DFT results

1. K2SnSeTe in P21/m, +2.25% uniaxial deformation along [010]: r2SCANh calculated smallest direct gap 1.676 eV
2. ZrPdSi in P63mc: r2SCAN ΔH_f -0.92 eV per atom
3. Mg3Pt3Ga2 in Immm: HSE06 (remark: doubtful: it includes the strain energy of another functional's geometry) ΔH_f -0.78 eV per atom
4. MgTiN2 in I41/amd: LDA ΔH_f -1.67 eV per atom
5. AgC2N3 in Pnma, biaxially strained by -3% in the (001) plane: SevenNet-l3i5 (machine-learned potential) (remark: doubtful: it relaxed to a cell whose proportions differ from the given one's by over 8%) total energy per atom referenced to zero strain 1.603 meV atom⁻¹, mean in-plane stress (negative in compression) -0.483 GPa
6. Ti2SiMoC4 in P3m1: r2SCAN mean atomic volume 12.3 Å³ per atom
7. B3Sb2As in P3m1: GW (G0W0@r2SCAN) calculated smallest direct gap 1.801 eV
8. ordered Sn0.5Si0.5N in Ima2: r2SCAN unit-cell parameter a 5.493 Å, lattice constant b 7.489 Å, cell length c 4.915 Å, mass per unit volume 5.743 g cm⁻³, average nearest-neighbor distance 1.876 Å, shortest N–neighbor distance in the first coordination shell 1.718 Å
9. ordered In0.8Al0.2As in Cm: r2SCAN mean atomic volume 27.2 Å³ per atom
10. Y6ScInN8 in P2/m, -1% biaxial strain in the (100) plane: r2SCAN mean atomic volume 13.8 Å³ per atom
11. Cs2GeCl5Br in I4mm: r2SCAN (remark: doubtful) harmonic average of the effective mass of holes over crystal directions 1.544 mₑ
12. Tl2NiSnTe4 in I-42m: PBEsol (remark: doubtful: it relaxed to a cell whose proportions differ from the given one's by over 8%) magnetization M 0.00 μB per atom
13. Mo3Co2NiSi3 in P3m1: HSE06 average DOS within approximately ±0.2 eV of the Fermi level 0.434 states/eV per atom
14. beta-Lu2Si2O7, under an applied pressure of 3 GPa: r2SCAN calculated bandgap energy 5.36 eV [experiment: Lu2Si2O7 (C2/m) at ambient pressure: optical gap = 7.15 eV (10 K, exciton peak in synchrotron VUV luminescence excitation)]
15. TiZnMg2 in P4/mmm: SevenNet-l3i5 (machine-learned potential) bulk elastic modulus 63 GPa
16. Sc2Ge2O7 in C2/m, under an applied pressure of 9 GPa: r2SCAN calculated bandgap energy 5.33 eV
17. Lu3RuGa2Zn3 in P-62m, using the Sc3RuGa2Zn3 cell parameters: PET-OMat-S (machine-learned potential) modulus of rigidity (Hill average) 36.41 GPa, isotropic Young's modulus in the Voigt–Reuss–Hill (VRH) scheme 98.47 GPa, C11 141.0 GPa, C12 79.42 GPa, C13 104.6 GPa, C33 153.3 GPa
18. PbFI, two-dimensional structure, uniaxially strained in-plane by +1%, normal to a shortest lattice vector: N12-SX calculated smallest direct gap 3.665 eV, total energy per atom referenced to zero strain 0.165 meV atom⁻¹, σ_2D (uniaxial, tensile positive) 0.460 N/m
19. Ca3MgZn2N2As2 in Pm: PET-OMat-S (machine-learned potential) ΔH_f -0.76 eV per atom
20. YTi2N3 in I4/mmm: PBEsol (remark: doubtful: the average over energy may be far from the value at the Fermi level itself, and can even change the other way) average DOS within approximately ±0.2 eV of the Fermi level 0.401 states/eV per atom
21. SnReS4 in C2/m, under an applied pressure of 6 GPa: HSE06 calculated bandgap energy 0.00 eV
22. Ni7Ga in I4/mmm: PBEsol+DMFT largest local d moment surviving at long times in the paramagnet 0.280 μ_B, maximum instantaneous local moment of a d shell 1.039 μ_B, mass enhancement factor 1.968
23. LaTaN2O in Fmmm, biaxially strained by -1.5% in the (001) plane: PBE0 calculated smallest direct gap 2.357 eV [experiment: unstrained LaTaN2O (alloy, Imma): band gap = 2.0 eV (optical measurement)]
24. Hf3ZrS5Te3 in P3m1, biaxially strained by +0.8% in the (0001) plane: r2SCAN+D3(BJ) calculated bandgap energy 0.00 eV